Computed values

At the mBEEF level, Pt₂Co₃Si₄ in P3m1 shows a cell volume per atom of 13.3 Å³/atom.
At the EAM (force field) level, FePtPdNi in P2/m shows a cell volume per atom of 12.8 Å³/atom.
According to HSE06, NaAgGa₂Te₄ in I-42m has a cell volume per atom of 32.4 Å³/atom.
At the MACE-MPA-0 (machine-learned potential) level, Cu₈Ru in I4/mmm shows a cell volume per atom of 12.3 Å³/atom.
According to r²SCAN, Mn₂Fe₃In₄ in P-3m1 (12 GPa) has a cell volume per atom of 15.0 Å³/atom.
At the SevenNet-0 (machine-learned potential) level, Mg₂Cd₆S₇Se in P3m1 shows a cell volume per atom of 25.9 Å³/atom.
At the PBEsol level, CaGeSeO6 in P312 shows a cell volume per atom of 11.7 Å³/atom.
According to vdW-DF3-opt2, fcc argon has a cell volume per atom of 35.3 Å³/atom.
When InSb (F-43m) is measured, the volume is 33.98 Å³/atom (diffraction). According to SevenNet-0 (machine-learned potential), InSb in Pmna has a cell volume per atom of 29.1 Å³/atom.
Measurements on CO2 (Pa-3) at ambient pressure find a volume of 14.82 Å³/atom (150 K, diffraction). According to LDA, dry ice (carbon dioxide) (1 GPa) has a cell volume per atom of 11.8 Å³/atom.
At the r²SCAN level, TiNi₄S₄ in I-42m shows a cell volume per atom of 15.5 Å³/atom.
According to PBEsol, WNi₄Al₃ in I4/mmm (-2% uniaxial deformation along [001]) has a cell volume per atom of 12.2 Å³/atom.
At the HSEsol+SOC level, CoGe₂ (cobalt digermanide) in P4₂/mnm (biaxial ε_∥ = +2%, (001) plane) shows a cell volume per atom of 16.1 Å³/atom.
In the lab, C30H12O4 (P-1) at ambient pressure shows a volume of 9.88 Å³/atom (298 K, diffraction). At the r2SCAN+D3(BJ) level, C₃₀H₁₂O₄ in P-1 (2 GPa) shows a cell volume per atom of 8.5 Å³/atom.
At the CHGNet 0.3.0 (machine-learned potential) level, InGaAs₂ in R-3m (biaxial ε_∥ = +1.5%, (11-20) plane) shows a cell volume per atom of 22.4 Å³/atom.
Experiment gives unstrained C7H6ClN3O4S2 (P1) a volume of 11.34 Å³/atom (130 K, diffraction). At the HSE06+D3 level, C₇H₆ClN₃O₄S₂ in P1 (biaxial ε_∥ = +1%, (001) plane) shows a cell volume per atom of 11.5 Å³/atom.
According to PBEsol, Co₈InGaAl₆ in Fmmm has a cell volume per atom of 11.7 Å³/atom.
According to PBEsol, SrCd₂Sn₂ in P2₁/m has a cell volume per atom of 27.4 Å³/atom.
At the PBEsol level, ScCu₂O₄ in I4₁/a shows a cell volume per atom of 9.8 Å³/atom.
At the PET-OMat-S+D3(BJ) (machine-learned potential) level, Y2GaAlN4 in C2/m shows a cell volume per atom of 11.6 Å³/atom.
At the PBEsol level, Mo5Ni4 in I4/mmm (-2% uniaxial strain along [110]) shows a cell volume per atom of 13.0 Å³/atom.
At the BLYP+U+D4 level, MgZn₃Se₄ in Cm (Cm chemical order, 42% hetero-pairs) shows a cell volume per atom of 23.9 Å³/atom.
According to r²SCAN, Sr₄Ir₄Ga₂PbGe in I4mm has a cell volume per atom of 24.3 Å³/atom.
At the PBEsol level, Sr₂SnO₄ (strontium orthostannate) in Fddd shows a cell volume per atom of 17.3 Å³/atom.